Calculated properties

MoN (space group P6_3/mmc, #194), substitutional Gd on the Mo site (GdMo) (site 1 of 2), sublattice concentration 1/16 by r²SCAN (remark: doubtful: it includes the strain energy of another functional's geometry) → substitutional energy -1.12 eV
Ag4SnSb (space group P4/mmm), (101) surface, 13.6 Å film by MS1 (remark: doubtful) → D(E) averaged from about 0.2 eV below to about 0.2 eV above EF 0.336 states/eV per atom
half-Heusler ZrIrAs (space group F-43m, #216) by r²SCAN → volume 19.1 Å3/atom
Hf2Zr2NbS10 (space group P-3m1, #164), neutral S on the Zr site (SZr), 45-site supercell by SG4 → D(E) averaged from about 0.4 eV below to about 0.4 eV above EF 0.216 states/eV per atom
BeMg3S4 (space group I-42m) by M05 → calculated band gap Eg 5.84 eV
SrCa2Cu2 (space group P4/mbm, #127), substitutional Hf on the Sr site (HfSr), sublattice concentration 1/6 by r²SCAN → unit-cell parameter a 7.720 Å, lattice constant c 4.503 Å, ⟨d⟩ from the doped site to its 4 NNs 2.819 Å, relative change in mean atomic volume -4.013 %
Sr2Au3Ga (space group Pmm2, #25), substitutional Si on the Ga site (SiGa), sublattice concentration 1/4 by r²SCAN+SOC (remark: doubtful: it includes the strain energy of another functional's geometry) → substitutional energy 0.11 eV
W2RuSe4 (space group P-1, #2), (010)-oriented surface, 13.2 Å thick film by HSE06 → calculated Eg (direct) 1.234 eV
La2YSn (space group P4/mmm) by r²SCAN+D3(BJ)-ATM → D(E) averaged from about 0.4 eV below to about 0.4 eV above EF 1.145 states/eV per atom
MnCo2Ge (space group Cmmm, #65) by N12 → magnetic moment per atom 1.25 μ_B/atom; vs experiment: MnCo2Ge (Fm-3m): saturation moment per atom = 1.267 μB (5 K, SQUID magnetometry)
NiTl6 (space group P4/mmm, #123) by HSE06 → calculated band gap Eg 0.00 eV
cubic double perovskite Sr2AlTaO6, substitutional S on the O site (SO), sublattice concentration 1/24 by SCAN0 → calculated largest eigenvalue gap in the neighborhood of the Fermi level 5.567 eV, calculated energy gap between occupied and unoccupied states 5.567 eV
MgZn2O3 (space group P-3m1, #164) by PET-OMat-S (machine-learned potential) → volume 10.0 Å3/atom
Mg2MnSe3 (space group Imm2, #44), (100)-oriented surface, 6.3 Å thick film by optPBE-vdW (remark: not the ground state) → electron affinity 4.47 eV
Sc2MnS4 (space group Fd-3m, #227), neutral Mn on the Sc site (MnSc), 28 atoms per supercell, pure elements as reference by MS0 (remark: not the ground state; doubtful: it includes the strain energy of another functional's geometry) → defect formation energy 3.85 eV
MnGa2O4 (space group C2/m, #12), (010)-oriented surface, 7.5 Å thick film by HISS (remark: not the ground state) → maximum local spin moment 4.441 μ_B